First-principles data

Q: What does hybrid DFT (HSE06) give for BaNb2O6 [Pbam]?
A: The calculated largest gap near E_F is 4.139 eV and the calculated E_gap (HOMO-LUMO) is 4.139 eV.
In experiments on BaNb2O6 (C2221), the band gap is 3.84 eV (powder, diffuse reflectance).

Task: estimate the DFT-LDA result for Pt3S2Se2Te2 [Cm, no. 8].
Answer: density of states within about 0.2 eV of the Fermi energy 0.304 states/eV per atom

Q: What does DFT (PBEsol) give for Au3InSb2 [I4/mmm, no. 139]?
A: The density of states within about 0.2 eV of the Fermi energy is 0.425 states/eV per atom.

Q: What does hybrid DFT (HSE06) give for In3NP2 [Imm2, no. 44]?
A: The calculated minimum vertical band gap is 0.241 eV.

Task: estimate the hybrid DFT (HSE06) result for a sheet of MnPt3O8.
Answer: calculated largest gap near E_F 2.891 eV, calculated E_gap (HOMO-LUMO) 2.891 eV and largest atomic spin magnetic moment 2.902 μB

Q: What does DFT (PBEsol) give for the neutral V(Al) defect (site 3 of 3) in Ga2Al5P7 [Imm2, no. 44] (28 atoms per supercell) (remark: doubtful: the moment doesn't fit the electron count, so bands are partly filled on this k-mesh)?
A: The total magnetization of the cell is 1.142 μB and the largest atomic spin magnetic moment is 0.209 μB.

Task: estimate the DFT (PBEsol) result for Hf4NiSi [P4/mcc, no. 124] (remark: without LO-TO splitting).
Answer: highest Γ-point phonon frequency 342 cm^-1

Q: What does TM give for a (010)-oriented surface of FePt3Ga [C2/c, no. 15] (21.7 Å thick layer)?
A: The calculated E_g is 0.00 eV.